DFT results

## LaO3Sc (R-3c), at 3 GPa
GGA-PBEsol results
computed band gap: 4.03 eV
experiment: LaO3Sc (Pnma) at ambient pressure: band gap 6.0 eV (onset of optical conductivity)

## Mg6O5S (P2/m)
HSE06@PBE results
computed band gap: 3.21 eV

## WMo3S7Te (P3m1), -2% biaxial strain in the (0001) plane
HSE06@PBE results
computed band gap: 0.92 eV

## AlLu4NbO10 (Cc), +3% biaxial strain in the (001) plane
GGA-PBE results
computed band gap: 3.55 eV

## SrZn5 (P6/mmm)
WC results
computed band gap: 0.00 eV

## ilmenite-type LiNbO3 (R-3)
GGA-PBEsol results
computed band gap: 3.74 eV
experiment: LiNbO3 (R3c): optical gap 3.8 eV (single crystal, onset of fundamental absorption, approximate)

## PbSe2Zn (P3m1)
HSE results
computed band gap: 1.13 eV

## Cd2MgO6Zn3 (Cm)
HSE06@PBE results
computed band gap: 2.09 eV